Computed values

- β-NaFeO2-type zinc germanium nitride: PW91 volume 11.7 Å^3/atom [experiment: volume 11.40 Å³/atom (diffraction)]
- PdSi (F-43m), at 12 GPa: r²SCAN volume 18.0 Å^3/atom [experiment: PdSi (Pnma) at ambient pressure: volume 14.51 Å³/atom (diffraction)]